Q: What does r²SCAN+rVV10 give for trigonal Pt3Te4 (P-3m1)?
A: The ρ is 10.52 g cm⁻³, the energy relative to competing phases is 24 meV/atom, the cohesive energy is 4.44 eV per atom and the Fermi-level density of states is 0.30 per eV per atom.

Task: estimate the DFT-PBE result for Si9H (P-3m1).
Answer: ρ 2.07 g cm⁻³, energy relative to competing phases 17 meV/atom and cohesive energy 4.31 eV per atom

Task: estimate the DFT-PBE result for orthorhombic SmFe2SiC (Cmcm) (remark: 4f moments left out).
Answer: magnetization M 0.0 μ_B/atom

Q: What does r²SCAN+U give for orthorhombic NiIrF7 (Imma)?
A: The E_form is -1.9 eV per atom.

Task: estimate the PBE+U result for Mn2FeF6 (P42/mnm).
Answer: calculated minimum vertical gap between the valence and conduction bands 2.84 eV

Q: What does DFT-r2SCAN give for LiNbB3H (Cm) (no spin)?
A: The compression modulus is 98 GPa.

Task: estimate the DFT-r2SCAN result for Th2Ni3Si2 (Cmcm).
Answer: ρ 9.25 g cm⁻³, energy relative to competing phases 17 meV/atom, cohesive energy 5.78 eV per atom and Fermi-level density of states 0.85 per eV per atom

Q: What does r²SCAN+rVV10 give for tetragonal FeCoPt2 (P4/mmm)?
A: The calculated band gap is 0.0 eV.

Q: What does r²SCAN+rVV10 give for CoMnPN3 (Cc)?
A: The ρ is 5.01 g cm⁻³, the energy relative to competing phases is 23 meV/atom and the cohesive energy is 4.90 eV per atom.

Q: What does DFT-r2SCAN give for monoclinic SrGdCrO4 (C2/m)?
A: The mean atomic volume is 13 Å3/atom.

Task: estimate the r²SCAN+D4 result for tetragonal copper difluoride (I4_1/amd).
Answer: E_form -1.8 eV per atom
When CuF2 (monoclinic, P21/c) is measured, the formation enthalpy is -538.9 kJ/mol (298 K).

Task: estimate the PBE, unrelaxed result for tetragonal FeNF3 (I4_1md).
Answer: avg. AM spin splitting (DFT-PBE) 0.096 eV, largest altermagnetic band splitting calculated with PBE 0.54 eV and maximum site-resolved magnetic moment calculated with PBE 3.84 μB

Task: estimate the DFT-r2SCAN result for orthorhombic TlU2Se6 (Immm).
Answer: E_form -1.2 eV per atom

Task: estimate the DFT-r2SCAN result for BaCeO3 (Imma).
Answer: mean atomic volume 17 Å3/atom
Experiment gives BaCeO3 (Pnma) a volume of 16.92 Å³/atom (diffraction).

Task: estimate the r²SCAN+rVV10 result for tetragonal MgCd3Se4 (I-42m).
Answer: mean atomic volume 28 Å3/atom

Task: estimate the HSEsol result for rhombohedral AgBiSn2Se4 (R3m).
Answer: magnetization M 0.0 μ_B/atom

Q: What does DFT-r2SCAN give for rhombohedral La2Ni6Zn9Al2 (R-3m)?
A: The E_form is -0.3 eV per atom.

Task: estimate the constrained RPA (on r²SCAN's bands without spin) result for cubic KRuO3 (Fd-3m) (bands: r2scan).
Answer: on-site Coulomb repulsion U in the frontier d bands from constrained RPA 2.0 eV, cRPA Hund's coupling J for the frontier d bands 0.22 eV, cRPA U/W ratio of the frontier d bands 0.85 and ion-to-ion electron-transfer cost over the orbitals' spread due to hopping 1.15

Task: estimate the PBE against the same mixture result for tetragonal lithium calcium orthosilicate (I-42m) (compare: mixture).
Answer: PBE energy relative to the mixture of competing phases -6 meV/atom

Task: estimate the r²SCAN+rVV10 result for orthorhombic Ba2CdP2 (Cmc2_1).
Answer: E_form -1.1 eV per atom

Task: estimate the DFT-r2SCAN result for tetragonal Ca2Mn5Ga3 (I4/mmm).
Answer: E_form -0.3 eV per atom

Task: estimate the DFT-r2SCAN result for rhombohedral Lu2Ni14As3 (R3m).
Answer: magnetization M 0.0 μ_B/atom

Task: estimate the r²SCAN+U result for tetragonal BaSmCuFeO5 (P4mm).
Answer: degree of spin polarisation of a current flowing in the best direction 0.0 %, max. AM spin splitting 0.00 eV and mean altermagnetic spin-splitting energy ⟨ΔE⟩ 0.000 eV

Task: estimate the r²SCAN+rVV10 result for orthorhombic rubidium germanium triiodide (P2_12_12_1).
Answer: shear modulus of elasticity 8 GPa and tensile modulus 20 GPa

Task: estimate the DFT-r2SCAN result for orthorhombic Ba2(BO3)(NO3) (Pmmn).
Answer: ρ 4.87 g cm⁻³ and cohesive energy 5.36 eV per atom

Task: estimate the DFT-r2SCAN result for Lu2CCl2 (R-3m).
Answer: optical dielectric constant calculated with r2SCAN 6.50

Q: What does DFT-r2SCAN give for orthorhombic Ba2Sc2O5 (Pbam)?
A: The mean atomic volume is 16 Å3/atom.

Q: What does DFT-r2SCAN give for triclinic Cu3TiO4 (P-1)?
A: The E_form is -1.6 eV per atom.

Task: estimate the DFT-r2SCAN result for RuIr2B2 (P63/mmc).
Answer: Fermi-level density of states 0.51 per eV per atom

Task: estimate the DFT-PBE result for tetragonal Na3NiH5 (P4/nmm).
Answer: E_form -0.2 eV per atom

Q: What does DFT-r2SCAN give for Ta3Co2 (P4/mbm)?
A: The largest local moment is 0.78 μB, the saturation magnetisation μ_0M_s is 0.00 T, the modulus of the electron spin polarization P(EF) is 0.0 % and the magnetic energy difference ΔE = E_other − EFM (lowest-energy other order) is -21 meV per magnetic atom.

Q: What does DFT-PBE give for Gd2InGe2 (P4/mbm)?
A: The shear modulus of elasticity is 35 GPa and the tensile modulus is 89 GPa.